Simulation summary

1. Dion–Jacobson CsBa2Nb3O10: DD-r2SCANH calculated widest gap near the Fermi level 3.496 eV, calculated gap between filled and empty levels 3.496 eV; vs expt.: optical gap = 3.25 eV (with about 10% of Ba₃Nb₅O₁₅ in the sample, at an unstated temperature, by diffuse reflectance, on a powder)